First-principles data

Within DFT-r2SCAN, Ag$_{3}$Sn (Cmcm) is found to have a theoretical band gap of 0.0 eV. As measured, Ag3Sn (Pmmn) has a band gap of 0 eV (a metal, no gap).

Within DFT-HSE06, the delafossite ScAgO$_{2}$ (11$\bar{2}$0) surface (9.6 Å slab) is found to have a theoretical band gap of 3.6 eV. In the lab, bulk ScAgO2 (R-3m) shows an optical gap of 3.8 eV (powder, diffuse reflectance).

V$_{2}$PdNi (Cmmm) was studied in DFT-r2SCAN, where its theoretical band gap equals 0.0 eV.

Within HSE06+D3(BJ), an ultrathin sheet of TaPdNiTe$_{3}$ (P2$_{1}$/m) (2-layer) is found to have a theoretical band gap of 0.0 eV.

Within DFT-HSE06, SrPtGa$_{3}$ (I4mm) is found to have a theoretical band gap of 0.0 eV.

the Ta$_{3}$In (110) surface (P4/mmm) (4.8 Å slab) was studied in BLYP, where its theoretical band gap equals 0.0 eV.

Within DFT-PBEsol, the (10-10) surface of YbZnPb (P63mc) (4.1 Å film) is found to have a theoretical band gap of 0.0 eV.

the PdNiCu$_{2}$ (11$\bar{2}$0) surface (R$\bar{3}$m) (7.8 Å slab) was studied in HSEsol, where its theoretical band gap equals 0.0 eV.

Within HSE12s, Sc$_{2}$HfZr$_{3}$Zn$_{6}$ (I4mm) is found to have a theoretical band gap of 0.0 eV.

Within DFT-HSE06, ordered Cd$_{0.75}$Hg$_{0.25}$S (Pm$\bar{3}$m) is found to have a theoretical band gap of 0.0 eV.

The (11-20) surface of UAuSn (P63/mmc) (5.0 Å film) was studied in PBEsol+SOC, where its theoretical band gap equals 0.0 eV. In the lab, bulk UAuSn (CaIn2 type, P63/mmc) shows a band gap of 0 eV (metallic, no gap).

Within PBEsol+D3(BJ), a sheet of AgGaP2S6 (C2) (2 layers) is found to have a theoretical band gap of 1.2 eV.

Within HISS, a (010) film of Al5P3As2 (about 8 Å thick ({110} on the underlying cubic axes)) is found to have a theoretical band gap of 2.2 eV.

Within optPBE-vdW, Mg$_{2}$ZnO$_{3}$ (P2/m) is found to have a theoretical band gap of 2.6 eV.

Within DFT (LDA), the Cd$_{6}$SSe$_{4}$Te (100) surface (C2) (19.4 Å slab) is found to have a theoretical band gap of 0.8 eV.

Within DFT-r2SCAN, LiTiRhPb (F$\bar{4}$3m) is found to have a theoretical band gap of 1.2 eV.